Simulation summary

According to r2SCAN, the lanthanum tantalum oxide LaTa₂O₆ in C2/m has a bulk modulus of 141 GPa. At the HSEsol level, ordered Mg₀.₂₅Zn₀.₇₅Te in I4̄2m shows a calculated least direct gap of 2.38 eV, a calculated band gap with spin-orbit coupling of 2.07 eV, a density of 5.20 g/cm³ and an energy above competing phases of 12 meV/atom. Experimentally, Mg0.25Zn0.75Te (alloy, F-43m) has a band gap of 2.4 eV (UV-vis-NIR transmittance).